Computed values

cuprite Cu2O, uniaxial strain ε = +3% along [110] | PBE | volume: 13.6 Å³/atom; vs experimental value: unstrained Cu2O (Pn-3m): volume 12.96 Å³/atom (diffraction)
ordered Sn0.5Ge0.5Se (Pmc21), +1.5% equibiaxial strain in (001), other strain components zero | rev-vdW-DF2 | hole mass (harmonic mean over directions): 0.415 m_e | energy relative to the unstrained cell: 2.831 meV/atom | mean in-plane stress, positive in tension: 1.229 GPa